compound	space group	system	method	remark	result	observed
RuNbN2	P4/mmm	-	revTPSS	-	mean atomic volume 10.4 Å^3/atom	-
monoclinic FeCrNb	Cm	-	DFT-PBE	-	mean atomic volume 13.5 Å^3/atom	-
Co2NiSi6	C2/c	-	GFN1-xTB (tight binding)	-	mean atomic volume 14.0 Å^3/atom	-
cubic PtKRbI6	F-43m	-	HSE06@PBE	-	calculated Eg 0.94 eV	-
SrLaAuSi3	Amm2	-	DFT-PBEsol	doubtful	electronic DOS in a window of about ±0.4 eV centered on the Fermi energy 0.427 states/eV per atom	-
tetragonal TaTiPb2O6	P4/mmm	-	MACE-MPA-0 (machine-learned potential)	-	mean atomic volume 13.3 Å^3/atom	-
orthorhombic Ni2Co3Si10	Immm	shear strain of +1.2% between the [001] and [100] directions	PET-OMat-S (machine-learned potential)	-	energy difference ΔE with respect to the unstrained lattice 0.220 meV per atom; tangential stress 0.447 GPa	-
CsCl-type AuCs	Pm-3m	P = 4 GPa	PBE+D3(BJ)	-	calculated Eg 0.48 eV	AuCs (CsCl type, Pm-3m) at ambient pressure: optical gap = 2.6 eV (298 K)
orthorhombic ordered K2LiAs0.5P0.5	Amm2	(001) biaxial strain, ε = -3%	optB88-vdW	-	energy difference ΔE with respect to the unstrained lattice 6.754 meV per atom; average of the two in-plane principal stresses (tension taken as positive) -1.315 GPa	-
Al4P2AsSb	R3m	-	PBEsol+D3	doubtful: the gap is so narrow that the bands may be inverted	electron effective mass 0.32 m₀	-
cubic K2SiF6	Fm-3m	+1% (111) biaxial strain, out-of-plane dimension fixed	GLLB-SC	-	calculated Eg 13.99 eV	unstrained K2SiF6 (Fm-3m): optical gap = 9.6 eV (powder, 7.3 K, exciton peak in synchrotron VUV luminescence excitation spectrum)
cubic In2Au	Fm-3m	(001) biaxial strain, ε = -1%	DFT-PBEsol	-	mean atomic volume 22.9 Å^3/atom	unstrained In2Au (Fm-3m): volume = 22.91 Å³/atom (diffraction)
rhombohedral InCuTe2	R-3m	-	PET-MAD-S 1.6 (machine-learned potential)	-	mean atomic volume 24.8 Å^3/atom	InCuTe2 (I-42d): volume = 29.33 Å³/atom (diffraction)
trigonal ordered GaP0.5As0.5	P3m1	-	DFT-PBE	-	calculated Eg 0.67 eV	GaP0.5As0.5 (alloy, F-43m): band gap = 2.0 eV (300 K)
tetragonal In2AuNi3	I4mm	-	DFT-r2SCAN	-	electronic DOS in a window of about ±0.2 eV centered on the Fermi energy 0.625 states/eV per atom	-
cubic B4N3P	P-43m	-	DFT-PBEsol	-	directionally averaged hole effective mass (harmonic mean) 0.407 m₀; Voigt–Reuss–Hill shear modulus 266.3 GPa; E_Hill 611.0 GPa; c11 577.0 GPa; c12 144.3 GPa	-
Bi2CSe	Cm	-	DFT-PBE	-	mean atomic volume 23.3 Å^3/atom	-
monoclinic In7P5As2	C2	C2-ordered, unlike-pair fraction 52%	HSEsol	doubtful: it includes the strain energy of another functional's geometry	total energy with respect to the C2 configuration with 48% unlike-atom pairs -0.332 meV per atom	-
alpha-Ti2O3	-	-	DFT (LDA)	-	E_f -3.44 eV per atom	formation enthalpy = -1521 kJ/mol (298 K, Kubaschewski thermochemical tables)
alpha-PbO2-type GeO2	Pbcn	-	SevenNet-0 (machine-learned potential)	-	mean atomic volume 9.5 Å^3/atom	GeO2 (P42/mnm): volume = 9.22 Å³/atom (diffraction)
monoclinic Sb6SeTe8	Cm	-	TPSS	doubtful: it includes the strain energy of another functional's geometry	E_f -0.13 eV per atom	-
monoclinic WSnS5	C2	-	DFT-r2SCAN	-	calculated lowest direct bandgap 0.365 eV	-
TiN	-	uniaxial [001] strain of +1%	SevenNet-l3i5 (machine-learned potential)	-	mean atomic volume 9.6 Å^3/atom	unstrained TiN (Fm-3m): volume = 9.51 Å³/atom (diffraction)
monoclinic PbCdSSe	Cm	-	HSE06@PBE	-	calculated lowest direct bandgap 2.144 eV	-